DFT results

When Mg2Rh3In (P4/mmm) is calculated with DFT (LDA) (remark: doubtful: it includes the strain energy of another functional's geometry), the ΔEf is -0.46 eV/atom.

When gallium substituting for copper in delafossite YCuO2 (R-3m) (1 out of 13) is calculated with DFT-HSE06, the calculated widest gap in the density of states around EF is 2.106 eV and the calculated gap between the highest occupied and lowest unoccupied levels is 2.106 eV. Measurements on undoped YCuO2 (phase not stated) find an optical gap of 3.5 eV.

When a (11-20)-oriented Au3Ag surface (P-6m2) (8.6 Å thick film) is calculated with MS0 (remark: doubtful: it includes the strain energy of another functional's geometry), the surface energy γ is 1.01 J/m2.

We ran DFT-r2SCAN on a (100)-oriented Mg2CdZn2Te5 surface (I-4m2) (8.9 Å thick film) and found that its E_vac − E_CBM is 3.37 eV.

We ran DFT-r2SCAN on Sc3Pd2NiSn3 (P-62m) and found that its unit-cell parameter a is 7.380 Å and its c is 3.569 Å.

We ran DFT-HSE06 on V5Cr3 (P4/mmm) (remark: doubtful: it includes the strain energy of another functional's geometry) and found that its ΔEf is 0.30 eV/atom.

When the (110) surface of ZrMoO4 (I41/amd) (5.3 Å film) is calculated with DFT-PBEsol, the VBM depth below vacuum is 3.77 eV.

When CaRhBi (Pnma) is calculated with DFT-r2SCAN, the volume per atom is 23.1 Å³/atom.

We ran DFT-HSE06 on phosphorus substituting for oxygen (4-fold site) in orthorhombic LaScO3 (Pnma) (1 out of 24) and found that its calculated widest gap in the density of states around EF is 2.673 eV, its calculated gap between the highest occupied and lowest unoccupied levels is 1.576 eV, its cell spin magnetic moment is 1 Bohr magnetons and its max. atomic spin moment ms is 0.460 Bohr magnetons. Measurements on undoped LaScO3 (Pnma) find a band gap of 6.0 eV (onset of optical conductivity).

When P substituting for C (next to 3 Mo and 1 Si) in MoSi2C3 (P63mc) (1 in 24) is calculated with DFT-r2SCAN, the density of electronic states g(E) within roughly 0.4 eV on either side of the Fermi level is 0.300 states/eV per atom.

When a neutral manganese-on-rhodium antisite defect in Ca2MnRh3 (R-3m) (pure-element reservoirs, 36-atom supercell) is calculated with DFT-PBEsol, the formation enthalpy is 1.07 eV.

When a (11-20)-oriented BeZnS2 surface (Cm) (5.4 Å thick film) is calculated with MS1, the E_vac − E_CBM is 3.49 eV.

When niobium substituting for palladium in B2 PdAl (1 out of 16) is calculated with DFT-r2SCAN, the density of electronic states g(E) within roughly 0.4 eV on either side of the Fermi level is 0.341 states/eV per atom.

We ran DFT-HSE06 on the (100) surface of BaMnRhP2 (I-4m2) (5.9 Å film) (remark: doubtful) and found that its work function Φ is 3.53 eV.

When the (110) surface of CaScHf2N4 (Imma) (9.1 Å film) is calculated with DFT-r2SCAN, the work function Φ is 1.97 eV.

When Cu substituting for Rh in HfRh2Zn (Fm-3m) (1 in 16) is calculated with DFT-r2SCAN, the unit-cell parameter a is 6.226 Å, the average nearest-neighbor distance at the 8-coordinate dopant site is 2.681 Å and the atomic volume change ΔΩ/Ω0 is -0.073 %.